| Compound | Space group | System | Method | Remark | Calculated smallest direct gap [eV] | lab value |
|---|---|---|---|---|---|---|
| BrHfI₅Na₂ | I4mm, tetragonal | - | DD-r2SCANH+SOC | - | 4.046 | - |
| As₄HgSc₄Se | R3m, rhombohedral | - | LDA | - | 1.227 | - |
| GaAl2NP2 | Imm2 | at 3 GPa | GGA-PBEsol | - | 0.443 | - |
| Cu₂MgSeSnTe₃ | Cm, monoclinic | - | HSEsol | - | 0.952 | - |
| roquesite (CuInS₂) | - | +3% (001) biaxial strain, out-of-plane dimension fixed | HSE | - | 1.059 | unstrained CuInS2 (chalcopyrite, I-42d): band gap 1.53 eV (single crystal, 300 K, spectroscopic ellipsometry) |
| Al₃Ga₂P₂Sb₃ | R3m, rhombohedral | 1.5 GPa | LDA | - | 0.305 | - |
| AsBr₂Cd₄Sb | I4̄, tetragonal | - | LDA | - | 0.368 | - |
| CaAuO2 | C2/m | - | AM05 | - | 1.730 | - |
| F₆PbZn | R3̄, rhombohedral | - | PBE0+SOC | - | 4.973 | - |
| In₅P₄Sb | I4̄, tetragonal | lattice fixed to that of In₅As₄Sb | HSE | - | 0.568 | - |
| BaIn₂Se₃Te | C2, monoclinic | (100)-plane biaxial strain: -3% | HSE | - | 2.510 | - |
| rock salt PbSe | Fm3̄m, cubic | sheared by +2.25% between the [110] and [001] axes | LDA | doubtful: the gap is so narrow that the bands may be crossed or inverted | 0.207 | unstrained PbSe (rocksalt, Fm-3m): smallest direct gap 0.29 eV (300 K) |
| AlAs₃Ga₃Sb | R3m, rhombohedral | - | GW (G0W0@HSE06) | - | 1.147 | - |
| Al₄InN₃P₂ | R3m, rhombohedral | - | HISS | - | 0.494 | - |
| 27R-SiC | R3m | +3% uniaxial strain along [1-100] | r2SCAN0 | - | 5.154 | unstrained SiC (3C, F-43m): smallest direct gap 6.0 eV (298 K) |
| AgAlBr₆Rb₂ | Fm3̄m, cubic | - | rSCAN | - | 1.761 | - |